Computed values

compound & symmetry & system & experimental value & functional & remark & result \\
\hline
natroxalate (NaCO2) & - & +1% uniaxial strain along [010], other dimensions held & unstrained NaCO2 (P21/c): refractive index 1.415 (at 589 nm, least principal value) & DFT (PBEsol) & - & lowest q = 0 optical phonon frequency ν$_{opt}$ (minus sign if imaginary) 56.75 cm^-1; ⟨ε$_{∞}$⟩ 2.350; n$_{avg}$ (long-wavelength limit, mean over directions) 1.533 \\
Ba2RuSnO6 & P4/mmm & - & - & DFT (PBEsol) & not the ground state; doubtful: the run may have ended in a false, metastable or unconverged electronic or spin state & net magnetization 0.00 μ_B/atom \\
CaZn$_{3}$O$_{4}$ & Pm & - & - & MACE-MPA-0 (machine-learned potential) & - & bulk modulus 106 GPa \\
Ga$_{3}$PAsSb & P3m1 & - & - & DFT (PBE) & - & V/N 25.0 Å³/atom \\
SrMnCu$_{9}$P$_{4}$ & C2/m & - & - & DFT (PBE) & - & enthalpy of formation -0.24 eV atom⁻¹ \\
InBAl$_{2}$N$_{4}$ & Pmm2 & - & - & DFT (PBE) & - & theoretical band gap 0.86 eV \\
Cd$_{4}$ZnS$_{5}$ & Imm2 & - & - & DFT (PBE) & without LO-TO splitting & highest phonon wavenumber at q = 0 (without LO–TO splitting) 293 cm^-1 \\
Zr$_{2}$Se$_{3}$Te & P$\bar{3}$m1 & - & - & DFT-LDA & - & electronic density of states near the Fermi level (within about 0.4 eV) 0.224 states/eV per atom \\
HfTiVN$_{3}$ & I4mm & - & - & LAK & - & electronic density of states near the Fermi level (within about 0.2 eV) 0.472 states/eV per atom \\
Ag3Cu2NiSn2 & Pm & -1.5% biaxial strain in the (001) plane & - & DFT (PBE) & - & electronic density of states near the Fermi level (within about 0.2 eV) 0.384 states/eV per atom; E$_{strained}$ − E$_{unstrained}$ 2.637 meV per atom; avg. in-plane stress (+ = tension) -1.562 GPa \\
InGa$_{2}$AlAs$_{4}$ & Cm & +1.5% uniaxial strain along [001] & - & DFT-LDA & - & conduction-band effective mass 0.03 m_e \\
GaAlPSb & Pmm2 & +1% biaxial strain in the (010) plane & - & r2SCAN meta-GGA & - & V/N 24.9 Å³/atom \\
rhombohedral LaAlO$_{3}$ & R$\bar{3}$c & +3% biaxial strain in the (11-20) plane & - & TPSS & - & conduction-band effective mass 0.53 m_e \\
MnFeBi & P$\bar{6}$2m & - & - & DFT (PBEsol) & - & electronic density of states near the Fermi level (within about 0.2 eV) 0.635 states/eV per atom; spin polarization near the Fermi level 3.25 %; highest spin moment of any atom 3.263 μB \\
Al$_{2}$SeS & - & atomically thin sheet & - & PBE0@PBE & - & theoretical E$_{g}$^dir 4.140 eV \\
MoVP$_{2}$F$_{2}$ & P$\bar{6}$m2 & - & - & r2SCAN+rVV10 & - & V/N 14.0 Å³/atom \\
Pb$_{2}$HgTe$_{3}$ & Immm & - & - & DFT (PBE) & doubtful & electronic density of states near the Fermi level (within about 0.2 eV) 0.235 states/eV per atom \\
Sn$_{3}$Si$_{5}$ & R3m & +0.8% biaxial strain in the (0001) plane & - & DFT-LDA & - & V/N 24.9 Å³/atom \\
GaAlPAs & R3m & - & - & WC+SOC & - & theoretical band gap 1.09 eV \\
Ag2HgSiTe4 & I-42m & - & - & PET-OMAD-S (machine-learned potential) & - & Voigt–Reuss–Hill shear modulus 14.16 GPa; Young's modulus E in the Hill approximation 38.44 GPa; stiffness matrix element C11 57.20 GPa; stiffness matrix element C12 39.06 GPa; stiffness matrix element C13 38.66 GPa; stiffness matrix element C33 56.60 GPa \\
TaW$_{2}$MoSe$_{8}$ & P3m1 & - & - & DFT-LDA & doubtful: it includes the strain energy of another functional's geometry & enthalpy of formation -0.68 eV atom⁻¹ \\
rocksalt ErAs & - & - & volume 23.54 Å³/atom (diffraction) & DFT (PBE) & - & V/N 24.8 Å³/atom \\
HfMoN$_{2}$ & P$\bar{3}$m1 & -1% biaxial strain in the (11-20) plane & - & PET-MAD-S 1.6 (machine-learned potential) & - & V/N 11.0 Å³/atom \\
Al$_{3}$P$_{2}$As & Imm2 & - & - & PBE+D3 & - & enthalpy of formation -0.58 eV atom⁻¹ \\
Mn$_{3}$IrO & P$\bar{4}$m2 & - & - & DFT (PBE) & - & density 10.10 g/cm³; average nearest-neighbor distance ⟨d$_{NN}$⟩ 2.109 Å; a-axis length 3.877 Å; unit-cell edge length c 8.160 Å; average nearest-neighbor distance at the 6-coordinate O site 1.980 Å \\
Ni$_{2}$GeTi & Pmmn & - & - & MACE-MPA-0 (machine-learned potential) & - & Voigt–Reuss–Hill shear modulus 36.32 GPa; Young's modulus E in the Hill approximation 101.4 GPa \\
FeCoGeSi & P2$_{1}$ & +1.5% biaxial strain in the (001) plane, other dimensions held & - & DFT (PBE) & - & theoretical band gap 0.00 eV \\
Ge$_{2}$ZrTiO$_{6}$ & Pmm2 & - & - & vdW-DF-C09 & - & V/N 13.0 Å³/atom \\
PdTa2S5Se & - & sheet & - & DFT (PBEsol) & - & electronic density of states near the Fermi level (within about 0.2 eV) 0.145 states/eV per atom \\
ZnCl2 & R-3m & - & - & optB88-vdW & - & stiffness matrix element C33 36.46 GPa; stiffness matrix element C44 6.88 GPa; polycrystalline Poisson's ratio ν (Hill average) 0.304 \\
LaTaO4 & Cmc21 & +1.5% biaxial strain in the (001) plane & - & DFT-LDA & - & longest La bond length in the first coordination shell 2.959 Å \\
In$_{2}$NSb & P3m1 & - & - & DFT-LDA & - & electronic density of states near the Fermi level (within about 0.2 eV) 0.394 states/eV per atom; avg. Fermi velocity v$_{F}$ 4.515 10⁵ m/s \\